Calculated properties

Mn₃AsCl₂Br in Pm by PBEsol => average volume per atom 27.3 Å3/atom
iridium platinum silver oxide IrPt₂AgO₆ in R3 by SevenNet-0 (machine-learned potential) (remark: without LO-TO splitting) => highest-frequency Γ mode without LO–TO splitting 512 cm-1
platinum aluminum germanide Pt₇AlGe₂ in I4/mmm by BEEF-vdW => average volume per atom 16.5 Å3/atom
PoCl₂ in P4/mmm, optimization started from an orthorhombic Pmmm cell by PET-MAD-S 1.6 (machine-learned potential) => average volume per atom 28.0 Å3/atom [measured: PoCl2 (Pmmm): volume 23.77 Å³/atom (diffraction)]
lithium uranium oxide Li₂UO₃ in C2/m by HSE06 (remark: doubtful) => theoretical bandgap energy 1.98 eV
Sc2Cd in I4/mmm by MACE-MPA-0 (machine-learned potential) => E_f -0.18 eV per atom
strontium silver silicide SrAg₂Si₂ in I4/mmm, (001) biaxial strain, ε = +2% by r2SCAN+D3(BJ) => density of electronic states g(E) within roughly 0.2 eV on either side of the Fermi level 0.310 states/eV per atom
lanthanum palladium oxide La₄PdO₇ in C2/m, uniaxial ε_[001] = +1%, ε⊥ = 0 by HSE06 => theoretical bandgap energy 2.20 eV
gray arsenic in R-3m, uniaxial strain ε = -2% along [1-100] by LDA => average volume per atom 20.4 Å3/atom [measured: unstrained As (R-3m): volume 21.53 Å³/atom (diffraction)]
Ga₂AlB₂P₅ in R3m, ordered R3m structure with 29% unlike-atom pairs by r2SCAN => average volume per atom 16.8 Å3/atom
Sb₂O₃ (antimony(III) oxide) in P6₃mc, external pressure of 12 GPa by HSE06 => volumetric change -8.546 %
intermetallic CrRh₂Ni₉ in P4/mmm by PBEsol => average volume per atom 11.0 Å3/atom
Y4SSe5 in C2/m by PET-OMAD-S (machine-learned potential) => average volume per atom 26.9 Å3/atom
K2ZrPoO6 in P4/mmm, P4/mmm order with 33% unlike pairs by PET-MAD-S 1.6 (machine-learned potential) => E − E(Fm-3m ordering) 97.11 meV per atom
strontium titanium platinum oxide Sr₂TiPtO₆ in P4/mbm by PBEsol => E − E(I4/m ordering) 14.43 meV per atom
intermetallic MnCu₂Ga in F-43m by MACE-MPA-0 (machine-learned potential) (remark: without LO-TO splitting) => highest-frequency Γ mode without LO–TO splitting 201 cm-1
Ga₂Al₂PSb₃ in C2 by r2SCAN => harmonic average of the effective mass of holes over crystal directions 0.191 m₀, Hill-averaged shear modulus GH 37.67 GPa, Young's modulus (Voigt–Reuss–Hill average) 93.93 GPa, Poisson's ratio νH in the Hill approximation 0.247, hardness (Vickers, empirical estimate) 5.688 GPa
C₈H₅FN₂O₆ in P-1 by HISS+SOC => theoretical bandgap energy 4.33 eV
Li₂Ga₂SiS₆ in Cc by PBEsol => harmonic average of the effective mass of holes over crystal directions 1.005 m₀
calcite-type ferric borate in R-3c, uniaxial strain ε = -1% along [0001] by PBEsol (remark: doubtful) => electron band mass 1.72 m₀
Sr₄ZnCdPb₄O₂S₁₂ in P-4 by HSE06 (remark: doubtful) => harmonic average of the effective mass of holes over crystal directions 0.526 m₀
Sn₃Ge₂SiN₈ in R3m by PET-OMat-S (machine-learned potential) => lowest optical phonon frequency at Γ (imaginary shown as negative) 88.34 cm-1
Cu2HgSnSSe3 in Amm2 by HSE06 (remark: doubtful: it includes the strain energy of another functional's geometry) => E_f -0.32 eV per atom
Heusler TiCo2Al in Fm-3m by r2SCAN+SOC => density of electronic states g(E) within roughly 0.2 eV on either side of the Fermi level 0.296 states/eV per atom, max. atomic spin moment ms 0.808 μ_B, maximum on-site orbital magnetic moment (absolute value) 0.016 μ_B [measured: ordered moment 0.35 μB (for Co)]